{"compound": "Ru2Al3", "space_group": "I4/mmm", "system": "Ge replacing Ru, 1 in 10", "method": "DFT-PBEsol", "substitutional energy [eV]": 2.30}
{"compound": "RuCo5Al6", "space_group": "Cmmm", "method": "DFT-PBEsol", "remark": "without LO-TO splitting", "highest optical phonon frequency at Γ [cm^-1]": 423}
{"compound": "NiAs-type TiSe", "system": "Ru replacing Ti, 1 in 18", "method": "DFT-r2SCAN", "D(E) averaged from about 0.4 eV below to about 0.4 eV above E_F [states/eV per atom]": 0.746}
{"compound": "ZnSiO3", "space_group": "Pnc2", "method": "rigid-ion Morse (force field)", "volume per atom [Å3/atom]": 8.9, "measured": "ZnSiO3 (C2/c): volume = 11.05 Å³/atom (diffraction)"}
{"compound": "Sr2Ag", "space_group": "I4/mcm", "method": "DFT-HSE06", "D(E) averaged from about 0.2 eV below to about 0.2 eV above E_F [states/eV per atom]": 0.718}
{"compound": "VSe5", "space_group": "Cmcm", "system": "2D slab, 1 layer", "method": "r2SCAN+D3(BJ)", "workfunction [eV]": 4.51}
{"compound": "Sr3Sc2Cu2O5Se2", "space_group": "I4/mmm", "system": "Sb replacing Se, 1 in 4", "method": "DFT-HSE06", "theoretical width of the largest electronic gap close to E_F [eV]": 2.110, "theoretical energy gap between occupied and unoccupied states [eV]": 0.000, "measured": "undoped Sr3Sc2Cu2O5Se2 (I4/mmm): band gap = 2.9 eV"}
{"compound": "Sc3Ru2Pt", "space_group": "P-3m1", "system": "Al replacing Pt, 1 in 6", "method": "BEEF-vdW", "D(E) averaged from about 0.4 eV below to about 0.4 eV above E_F [states/eV per atom]": 0.423}